Calculated properties

* DyBiBr6 (R3): r2SCAN+rVV10 volume 34.5 Å³ per atom
* PbIn2O5 (Cmcm): HSE volume 14.8 Å³ per atom
* Ba15CaO4F24 (Cm): r²SCAN volume 21.0 Å³ per atom
* ZrNi15Sb4 (P2/c): r²SCAN volume 12.6 Å³ per atom
* Hf36NiSi17C18 (P-6m2): r²SCAN volume 15.5 Å³ per atom
* Zr3N2 (Immm): r²SCAN volume 14.7 Å³ per atom
* LaY17Bi6O36 (P1): r2SCANh volume 15.6 Å³ per atom
* CsCd(NO3)Br2 (P6_3/mmc): r2SCAN+rVV10 volume 25.8 Å³ per atom
* CaV2O6 (Pbcn): r²SCAN volume 11.3 Å³ per atom
* Sc2Si (Pnma): r²SCAN volume 20.4 Å³ per atom
* 6H-perovskite Ba3ZnSb2O9: r²SCAN volume 14.4 Å³ per atom [measured: volume = 14.29 Å³/atom (diffraction)]
* Hf2AlSi2 (Immm): r²SCAN volume 16.6 Å³ per atom
* Fe7Al12 (P-1): GGA-PBEsol volume 13.1 Å³ per atom
* Cr5B6 (Cmmm): r²SCAN volume 8.1 Å³ per atom
* GdPt2Sn (P6_3/mmc): r²SCAN volume 20.5 Å³ per atom [measured: volume = 20.15 Å³/atom (diffraction)]
* PbTiO4 (Cmmm): HSE volume 12.0 Å³ per atom
* Ag3Al (P4/nmm): r²SCAN volume 16.9 Å³ per atom
* Sr3PtBi2 (Pnma): r2SCAN+rVV10 volume 32.8 Å³ per atom
* ThFe2Al (Pmma): r²SCAN volume 18.2 Å³ per atom
* Cs2BaCl4 (I-42d): r2SCAN+rVV10 volume 33.5 Å³ per atom
* Zn2AlO2N (Cmc2_1): r2SCAN+rVV10 volume 11.2 Å³ per atom
* SrAu2In2 (Pnma): r2SCANh volume 24.7 Å³ per atom [measured: volume = 24.10 Å³/atom (273 K, diffraction)]
* LaIr2In7 (I4/mmm): r²SCAN volume 23.5 Å³ per atom
* Pd5PbSe2 (I4/mmm): r²SCAN volume 19.2 Å³ per atom
* half-Heusler MgNiSb: r²SCAN volume 18.3 Å³ per atom
* Sb2Se2S (Pnma): r2SCAN+rVV10 volume 26.4 Å³ per atom
* ZrTi5N6 (C2/m): r²SCAN volume 9.9 Å³ per atom
* ZnGaAsS (R3m): r²SCAN volume 21.3 Å³ per atom
* Y4As3 (I-43d): r2SCAN+D4 volume 23.5 Å³ per atom
* Cd3O2S (Cc): r²SCAN volume 18.8 Å³ per atom
* Sc5C2Br9 (P-1): r²SCAN volume 26.5 Å³ per atom
* HfIrZn (Cmcm): r²SCAN volume 16.7 Å³ per atom